Computed values

Formula; Space group; Case; Theory; Remark; Result; experiment
Rb2LiTeH; #123; -; DFT-PBEsol; without LO-TO splitting; highest zone-center phonon 757 cm-1; -
Mg2CdZn3Se6; #156; -; MACE-MPA-0 (machine-learned potential); -; formation energy -0.69 eV/atom; -
Li6S2Se; I4/mmm; +1.5% biaxial strain in the (001) plane, other dimensions held; LDA+SOC; -; calculated band gap 2.91 eV; -
Zn2Sc6O; Fm-3m; on the lattice of Mg2Sc6O; DFT-HSE06; -; density of states within about 0.2 eV of the Fermi level 0.802 states/eV per atom; -
La2Sc3P4As; #44; +2.4% biaxial strain in the (010) plane, other dimensions held; SCAN; -; density of states within about 0.2 eV of the Fermi level 0.070 states/eV per atom; -
ScSbTi4O11; Cm; -; r2SCAN+D3(BJ)-ATM; -; volume 11.9 Å³/atom; -
YCuAl5; #123; -; DFT-HSE06; -; formation energy -0.31 eV/atom; -
Sn2SiGe5; Cm; +1% biaxial strain in the (001) plane; GFN1-xTB (tight binding); -; "energy relative to the unstrained cell 1.676 meV/atom; mean in-plane stress, positive in tension 1.027 GPa"; -
famatinite-type Cu3SbSe4; -; -; PET-OMat-S (machine-learned potential); -; volume 23.3 Å³/atom; volume 22.59 Å³/atom (diffraction)
FeS; P63/mmc; -; DFT (LDA); -; volume 11.5 Å³/atom; FeS (P-62c): volume 15.10 Å³/atom (diffraction)
YSc3O6; #148; -; DFT (LDA); -; volume 12.6 Å³/atom; -
Ba3FeBi2O9; #164; -; DFT-r2SCAN; without LO-TO splitting; highest zone-center phonon 565 cm-1; -